Calculated properties

| crystal | symmetry | system | theory | remark | result | observed |
|---|---|---|---|---|---|---|
| aluminum niobate | Cmmm | - | HSE06 | - | calculated smallest direct gap 2.924 eV; hole mass (harmonic mean over directions) 1.608 m_e | - |
| HfTiSe₂Te₂ | Pm | +0.5% (100) biaxial strain | r²SCAN+D3(BJ) | - | longest distance from Te to its first shell of neighbours 2.881 Å; strain normal to the (100) plane -0.320 % | - |
| KNa₂P | Fm3̄m | - | PBEsol+D3(BJ) | - | formation energy -0.42 eV per atom | - |
| Mg2Sn2P3As | C2 | +2.25% biaxial strain in the (001) plane | PET-MAD-S 1.6 (machine-learned potential) | - | volume 26.4 Å³ per atom | - |
| CuInTe2 | I-42d | -1.5% biaxial strain in the (110) plane | PBEsol | without LO-TO splitting | highest zone-center phonon frequency 187 cm⁻¹ | - |
| Ge11Sn5 | P3m1 | - | HISS | - | calculated band gap 0.00 eV | - |
| Mg₂Co₃Ga | R3̄m | +1% (0001) biaxial strain | r2SCAN | - | volume 14.1 Å³ per atom | - |
| NaK₂Br₃ | I4/mmm | - | HSE06 | - | calculated band gap 5.37 eV | - |
| AlS | P63/mmc | - | rVV10 | - | lowest optical phonon at the zone centre (negative if imaginary) 27.24 cm⁻¹ | - |
| PbHg₄SeTe₄ | R3m | - | GAM | - | formation energy -0.07 eV per atom | - |
| Nb8AsP7 | Cmm2 | +0.8% biaxial strain in the (010) plane | HSE06 | - | volume 16.0 Å³ per atom | - |
| Cs₂NaInH₆ | Fm3̄m | at 4.5 gigapascals | PET-MAD-S 1.6 (machine-learned potential) | - | volume 15.0 Å³ per atom | - |
| Sr₂Li₂SiGe | P4mm | - | r2SCAN | - | lowest optical phonon at the zone centre (negative if imaginary) 95.25 cm⁻¹ | - |
| TiVN | P3m1 | - | MACE-MPA-0 (machine-learned potential) | - | shear modulus (Hill average) 71.05 GPa; Young's modulus (Hill average) 187.9 GPa; elastic constant C11 282.8 GPa; elastic constant C12 91.82 GPa; elastic constant C13 123.4 GPa; elastic constant C33 364.5 GPa | - |
| InGa3Al3P7 | R3m | - | PBEsol | - | mean electron effective mass 0.37 electron masses | - |
| Y2RhSi | Amm2 | - | vdW-DF3-opt2 | - | density of states within about 0.2 eV of the Fermi level 0.709 states/eV per atom; mean Fermi velocity 3.013 10⁵ m/s | - |
| NbFeCoSi | F4̄3m | - | r2SCAN | - | elastic Debye temperature 496.2 K | - |
| Al₅P₂AsBi₂ | I4̄m2 | - | HSE06 | - | calculated smallest direct gap 0.920 eV | - |
| Na₂Ni₃ | C2/m | - | PET-OMat-S (machine-learned potential) | - | volume 17.1 Å³ per atom | - |
| AuS₂I | C222₁ | - | DSH | - | calculated band gap 1.44 eV | - |
| Pt2AgGa | P4/mmm | - | r²SCAN+SOC | - | density of states within about 0.4 eV of the Fermi level 0.246 states/eV per atom | - |
| LaNi₂P₂ | I4/mmm | at 6 gigapascals | CHGNet 0.3.0 (machine-learned potential) | - | volume 14.7 Å³ per atom | LaNi2P2 (I4/mmm) at ambient pressure: volume 15.47 Å³/atom (diffraction) |
| LaNiPdAs₂ | I4̄m2 | - | LDA | - | calculated band gap 0.00 eV | - |
| YScAl₂N₄ | P4mm | - | r2SCAN | without LO-TO splitting | highest zone-center phonon frequency 832 cm⁻¹ | - |
| Mg2Al2Se3Te2 | P-3m1 | - | HSE06+D3 | - | calculated smallest direct gap 3.032 eV | - |
| CsPbSe₃ | P1̄ | - | PBEsol | doubtful | mean electronic relative permittivity 10.62; long-wavelength refractive index (mean over directions) 3.259 | - |
| NaF₂H | P6₃/mmc | - | r2SCAN | - | lowest optical phonon at the zone centre (negative if imaginary) 31.70 cm⁻¹; mean electronic relative permittivity 1.694; long-wavelength refractive index (mean over directions) 1.301; birefringence (extraordinary less ordinary index) 0.072 | NaF2H (R-3m): refractive index 1.26 (at 589 nm, middle principal value) |
| ZrWGeSi3 | P4mm | on the lattice of TaWGeSi3 | PBEsol | - | density of states within about 0.2 eV of the Fermi level 0.309 states/eV per atom; Drude plasma energy (mean over directions) 4.618 eV; Drude plasma energy (in the basal plane) 4.967 eV; Drude plasma energy (along c) 3.826 eV; resistivity times mean free path, ρλ (mean over directions) 15.16 10⁻¹⁶ Ω m²; resistivity times mean free path, ρλ (in the basal plane) 13.43 10⁻¹⁶ Ω m² | - |
| K₄SeSO₆ | P3m1 | - | PBEsol | - | lowest optical phonon at the zone centre (negative if imaginary) -72.38 cm⁻¹; mean electronic relative permittivity 2.594; long-wavelength refractive index (mean over directions) 1.611; birefringence (extraordinary less ordinary index) -0.046 | - |
| SrCaNI | R3̄m | - | HSE06 | without LO-TO splitting | highest zone-center phonon frequency 450 cm⁻¹ | - |
| IrRh₂Ga₃ | P4/mmm | - | PBEsol | - | resistivity at 300 K 13.6 μΩ cm | - |
| Heusler LiAg2In | Fm-3m | - | LDA (VWN) | - | density of states within about 0.2 eV of the Fermi level 0.279 states/eV per atom; mean Fermi velocity 12.37 10⁵ m/s | - |